Calculated properties

Task: estimate the DFT code (PBEsol) result for SiO2: α-quartz with 1 N and 1 O added, structure 872c06.
Answer: E − E_initial -0.74 eV

Q: What does r²SCAN give for spinel Sc2ZnS4?
A: The atomic volume is 20.6 Å³/atom.

Q: What does PBE give for hexagonal TlLa2 (P63/mmc)?
A: The calculated density is 8.07 g cm⁻³, the ΔE vs. competing phases is 20 meV per atom, the cohesive energy Ec is 3.79 eV atom⁻¹ and the total density of states (TDOS) at EF is 1.75 per eV per atom.

Task: estimate the r²SCAN+rVV10 result for cubic Ni4YLa (F-43m).
Answer: atomic volume 15.4 Å³/atom

Q: What does r²SCAN give for La2Rh5B4 (Fmmm)?
A: The net spin moment is 0.00 μB/atom.

Task: estimate the HSE06 result for tetragonal PbSbO2Cl (I4mm).
Answer: computed VBM–CBM gap 2.64 eV

Task: estimate the r²SCAN+D4 result for monoclinic Mo2O5Cl2 (C2).
Answer: formation energy from the elements -1.81 eV atom⁻¹

Q: What does PBE give for cubic InTi3N (Pm-3m)?
A: The atomic volume is 14.8 Å³/atom.

Task: estimate the DFT code (PBE) result for Pt/Ru(0001) under +1.5% strain at 220 °C.
Answer: d-band center relative to the Fermi level -2.61 eV, minimum energy change for swapping with a second-layer atom 0.74 eV, E_ads(CO) -1.41 eV, M–CO stretching frequency of atop CO 482 cm-1 and C–O stretch frequency of on-top CO 2069 cm-1

Q: What does r²SCAN+rVV10 give for rhombohedral ScK3Br6 (R-3)?
A: The net spin moment is 0.00 μB/atom.

Task: estimate the DFT code (LDA) result for In4PAs3 on InAs (ε = +0.5%) with cation-first stacking (remark: positive if it keeps its carrier in the second material).
Answer: valence band discontinuity 0.0372 eV and conduction-band discontinuity ΔEC 0.132 eV

Q: What does r²SCAN give for orthorhombic Co4W2K3As6 (Immm)?
A: The formation energy from the elements is -0.32 eV atom⁻¹.

Q: What does r²SCAN+rVV10 give for orthorhombic HfScSb (Cmcm)?
A: The atomic volume is 23.6 Å³/atom.

Q: What does r²SCAN give for tetragonal CaCs2F4 (I4/mmm)?
A: The atomic volume is 21.4 Å³/atom.

Q: What does our DFT code (LDA) give for H in Rh containing 10000 ppm Ti at 150 °C?
A: The binding energy Eb of the trap site is 0.0336 eV, the log₁₀[D_app/(m² s⁻¹)] is -13.02, the log₁₀ of the apparent Sieverts' constant KS in mol/(m³·√Pa) is 0.184 and the decimal logarithm of the permeability coefficient Φ in mol s⁻¹ m⁻¹ Pa^(−½) is -12.83.

Task: estimate the DFT code (PBEsol) result for InP: InP with 2 N added, and 2 In and 1 P removed, structure 7103bf.
Answer: E − E_initial -1.87 eV

Q: What does optB86b-vdW give for ZrSnSe4 (P2/m)?
A: The atomic volume is 25.9 Å³/atom.

Q: What does an estimate of Eu²⁺'s light (r²SCAN+U ΔSCF and a learned potential's force constants, scaled to measurement) give for monticellite (CaMgSiO4) (Pnma)?
A: The Eu²⁺ 5d-4f PL energy (est.) is 1.98 eV.

Q: What does our DFT code (LDA, rigid bands) give for H|Ge4Si2|Br at +2% strain with 20×10¹² electrons per cm²?
A: The electric-field-induced change in Eg is -9 meV and the capacitance equivalent thickness is 1.83 nm.

Task: estimate the r²SCAN result for FeB-type manganese monoboride (Pnma).
Answer: atomic volume 8.3 Å³/atom
In the lab, MnB (Pnma) shows a volume of 8.59 Å³/atom (300 K, diffraction).

Q: What does r²SCAN give for tetragonal CuNaSe (P4/nmm)?
A: The computed VBM–CBM gap is 0.57 eV.

Task: estimate the VASP (PBEsol) result for H in Rh containing 220 ppm Ir at 165 °C.
Answer: activation energy for migration 0.554 eV, binding energy Eb of the trap site -0.00733 eV, log₁₀[D_app/(m² s⁻¹)] -12.67 and decimal logarithm of the permeability coefficient Φ in mol s⁻¹ m⁻¹ Pa^(−½) -13.99

Q: What does our DFT code (PBEsol) give for SiC: 4H-SiC with 2 N and 1 H added, and 3 C removed, in charge state +1, structure 554d36?
A: The E − E_initial is -2.22 eV.

Q: What does r²SCAN give for cubic TiAlCsO4 (F-43m)?
A: The formation energy from the elements is -3.08 eV atom⁻¹.

Q: What does r²SCAN give for orthorhombic CuY2CsS4 (Cmcm)?
A: The atomic volume is 24.3 Å³/atom.

Task: estimate the HSE06 result for rhombohedral Be12HgS13 (R3).
Answer: atomic volume 15.0 Å³/atom

Q: What does PBEsol give for orthorhombic RuTaAs (Pnma)?
A: The calculated density is 13.20 g cm⁻³ and the total density of states (TDOS) at EF is 0.25 per eV per atom.

Task: estimate the r²SCAN+rVV10 result for KSnBr3 (R-3).
Answer: atomic volume 37.9 Å³/atom

Task: estimate the r²SCAN result for hexagonal Sn3Ir2RuTh3 (P-62m).
Answer: net spin moment 0.00 μB/atom

Q: What does r²SCAN give for La3Rh4Cu4 (Immm)?
A: The atomic volume is 18.6 Å³/atom.

Task: estimate the r²SCAN+rVV10 result for cubic Tl2Pt (Fm-3m).
Answer: formation energy from the elements -0.11 eV atom⁻¹

Q: What does r²SCAN+U give for O3-sodium ferrite?
A: The atomic volume is 10.6 Å³/atom.
Experimentally, NaFeO2 (Pna21) has a volume of 13.60 Å³/atom (diffraction).